At the G0W0 from HSE06 level, Pb3BiV3O12 in Cc (on the r2SCAN structure) shows a calculated lowest direct bandgap of 4.50 eV.

According to DFT-r2SCAN, Pt2TiScCa in No. 119 has a Vzz at the Pt nucleus of -24.1 ×10²¹ V/m² and a Pt quadrupolar asymmetry parameter ηQ of 0.45.

At the DFT-r2SCAN level, LiBC in No. 194 shows a Fröhlich polaron coupling constant for holes of 0.465, a h⁺ polaron binding energy of 37 meV and a polaronic hole mass of 0.72 m_e.

According to r²SCAN+rVV10, BiSb2Te3 in No. 164 has a Vzz at the Bi nucleus of 5.05 ×10²¹ V/m², a Bi quadrupolar asymmetry parameter ηQ of 0.00, a modulus of the bismuth nuclear quadrupole coupling e²Qq/h of 51.5 MHz and a highest pure quadrupole resonance frequency of bismuth of 8.58 MHz.

At the r²SCAN with spin–orbit coupling level, Sr2Ag3RuO6 in C2/m shows an orbital magnetic moment of ruthenium with spins along [1 0 0.04] of -0.014 μ_B and a μ_orb of Ru (spins ∥ b) of -0.014 μ_B.

At the DFT-r2SCAN level, KLiSO4 in P63 shows a root-mean-square displacement of oxygen along the c axis at 298 K of 0.180 angstrom and a root-mean-square displacement of oxygen perpendicular to the c axis at 298 K of 0.155 angstrom.

According to DFT-r2SCAN, the 197Au Mössbauer spectrum of Ag4Au4Sn in I4/mmm has an Au quadrupole splitting of -0.32 mm/s, a Vzz at the Au nucleus of -3.00 ×10²¹ V/m² and an Au quadrupolar asymmetry parameter ηQ of 0.20.

At the r²SCAN with spin–orbit coupling level, CrV4 in No. 166 shows a magnetic anisotropy energy density of -0.039 MJ/m³ and an anisotropy energy E_ani of -0.0032 meV per magnetic atom.

According to r²SCAN with HSE06 band edges, interstitial Ga in delafossite CuGaO2 in R-3m (remark: further charges may be stable) has an E(+3/+2) - E_VBM of 0.19 eV.

At the HSE06 with spin–orbit coupling level, n-type conduction in SnNS in No. 14 shows a Seebeck coefficient at 300 K and a carrier concentration of 1e+21 cm⁻³ of -36 uV/K.

According to r²SCAN+rVV10, HgTlPS4 in No. 11 has a Tl quadrupolar asymmetry parameter ηQ of 0.14, a Vzz at the Hg nucleus of -30.0 ×10²¹ V/m², a Hg quadrupolar asymmetry parameter ηQ of 0.67, a modulus of the mercury nuclear quadrupole coupling e²Qq/h of 280 MHz and a highest pure quadrupole resonance frequency of mercury of 150 MHz.

According to DFT-r2SCAN, NiNdO3 in No. 62 has a stiffness constant D in the magnon dispersion E = Dq² of 521 meV Å² and an exchange stiffness constant Aex of 3.7 pJ/m.

At the r²SCAN with spin–orbit coupling level, LaFe2Ga9 in P6/mmm shows a magnetic anisotropy energy density of 0.0041 MJ/m³ and an anisotropy energy E_ani of 0.0026 meV per magnetic atom.

According to PBE0, N on O's site next to Sr on La's site in rhombohedral LaAlO3 in R-3c (remark: N_O–Sr_La(+6) may not be converged; N_O–Sr_La(+5) may not be converged) has an E(+6/+5) - E_VBM of 0.39 eV.

According to DFT-r2SCAN, KHgZnF6 in P-31c has a modulus of the mercury nuclear quadrupole coupling e²Qq/h of 87.6 MHz and a highest pure quadrupole resonance frequency of mercury of 43.8 MHz.

According to r²SCAN+rVV10 with HSE06 band edges, a S dopant on an O site (S_O) in Ba4O3 in No. 215 (defect formation energy minimized over growth conditions) has a formation energy at the VBM for charge state 0 of 0.78 eV and a formation energy at the VBM for charge state -1 of 1.40 eV.

According to r²SCAN+U, Mn2FrF6 in No. 74 has a saturation magnetization of 0.70 T.

At the DFT-r2SCAN level, the 193Ir Mössbauer spectrum of PdIrYSi2 in No. 119 shows an Ir quadrupole splitting of -1.56 mm/s, a Vzz at the Ir nucleus of -10.1 ×10²¹ V/m² and an Ir quadrupolar asymmetry parameter ηQ of 0.00.

According to r²SCAN with HSE06 band edges, an Y dopant on a Ba site (Y_Ba) in witherite (BaCO3) (defect formation energy minimized over growth conditions) has an E_form (EF at midgap) of 0.91 eV.

At the r²SCAN with spin–orbit coupling level, Sc2Fe3Ge in P63/mmc shows a magnetic anisotropy energy density of 0.23 MJ/m³ and an anisotropy energy E_ani of 0.042 meV per magnetic atom.

According to DFT-r2SCAN, AuNbTa3 in No. 2 has a modulus of the gold nuclear quadrupole coupling e²Qq/h of 124 MHz and a highest pure quadrupole resonance frequency of gold of 63.4 MHz.

According to r²SCAN with HSE06 band edges, interstitial Zn (Zn_i) in Zn2SiO4 phase II (defect formation energy minimized over growth conditions) (remark: further charges may be stable) has an E_form (EF at midgap) of 1.17 eV.

According to DFT-r2SCAN, SrNa2P4O12 in No. 125 (300 K) has a median mean free path of heat-carrying phonons of 8.0 nm and a κ-weighted median phonon relaxation time of 3.3 ps.

According to r²SCAN+rVV10, IrLa6Br11 in No. 12 has a Vzz at the Ir nucleus of 95.8 ×10²¹ V/m², an Ir quadrupolar asymmetry parameter ηQ of 0.09, a modulus of the iridium nuclear quadrupole coupling e²Qq/h of 1891 MHz and a highest pure quadrupole resonance frequency of iridium of 947 MHz.

According to r²SCAN+U, Ir2NiO6 in No. 136 has a modulus of the iridium nuclear quadrupole coupling e²Qq/h of 411 MHz and a highest pure quadrupole resonance frequency of iridium of 208 MHz.

According to HSE06 with spin–orbit coupling, holes in Mg2Ba3Sb4 in No. 12 has a Seebeck coefficient at 600 K and a carrier concentration of 1e+21 cm⁻³ of 27 uV/K.

According to r²SCAN with spin–orbit coupling, GaV2Ti in No. 131 has a magnetic anisotropy energy density of -0.011 MJ/m³ and an anisotropy energy E_ani of -0.0020 meV per magnetic atom.

At the HSE06 with spin–orbit coupling level, Rb5InPb8 in R-3m shows an undoped thermopower at 900 K with ∇T along a of -28 uV/K and a Seebeck tensor component Scc at 900 K without doping of -102 uV/K.

According to DFT-r2SCAN, SrMg2(PO4)2 in P-3 (at 300 K) has a lattice contribution to the thermal conductivity along a within one grain of size 100 nm of 2.1 W m-1 K-1, an intragranular κ_lat along the b axis (grain size 100 nm) of 2.1 W m-1 K-1 and a lattice contribution to the thermal conductivity along c within one grain of size 100 nm of 1.8 W m-1 K-1.

According to DFT-r2SCAN, Cs3Np2O7 in P21/m has a net magnetic moment μ of 0.00 μB/atom.

At the r²SCAN+rVV10 level, hcp Tm (remark: 4f moments left out) shows a net magnetic moment μ of 0.59 μB/atom. Experiment gives it a saturation moment per atom of 7.14 μB (low-temperature saturation magnetization).

At the DFT-r2SCAN level, PtPd2Nb in No. 59 shows a Vzz at the Pd nucleus of 0.30 ×10²¹ V/m² and a Pd quadrupolar asymmetry parameter ηQ of 0.93.